Computed values

r²SCAN+rVV10 run on Pb₄SiC₃ (P3m1, No. 156), at 4 GPa finished: theoretical band gap E_g = 0.00 eV
GFN1-xTB (tight binding) run on body-centered cubic niobium finished: average volume per atom = 19.1 Å³/atom [observed: volume = 18.07 Å³/atom (diffraction)]
GW (G0W0 from PBE) run on FeAsCl (Pmn2₁, No. 31), at 5 GPa finished: theoretical band gap E_g = 0.45 eV
r2SCAN meta-GGA run on GeSi₂O₆ (C222, No. 21), +0.5% uniaxial strain along [100] (remark: doubtful) finished: hole conductivity effective mass (directional harmonic mean) = 2.780 mₑ
GGA-PBE run on CoPt₃GeSi₃ (Pm, No. 6) finished: lattice constant a = 5.508 Å, b-axis lattice constant = 3.567 Å, unit cell dimension c = 6.005 Å, mass density = 11.27 g/cm3, avg. NN distance r_NN = 2.386 Å, interaxial angle β in the conventional cell = 90.26 degrees
PET-OMat-S (machine-learned potential) run on SbGaNAs (P3m1) finished: E_form = 0.28 eV/atom
GGA-PBEsol run on Al₂PAs (R3m, No. 160), -1.5% uniaxial strain along [0001] finished: minimum optical phonon frequency ω_min at the Γ point (imaginary modes negative) = 82.76 cm-1, ⟨ε_∞⟩ = 8.879
PET-MAD-S 1.6 (machine-learned potential) run on IrPt₂Ni₅Si₈ (Pm, No. 6), +1.2% biaxial strain in the (001) plane finished: energy difference ΔE with respect to the unstrained lattice = 3.770 meV atom⁻¹, mean in-plane stress σ_∥ (positive = tensile) = 3.796 GPa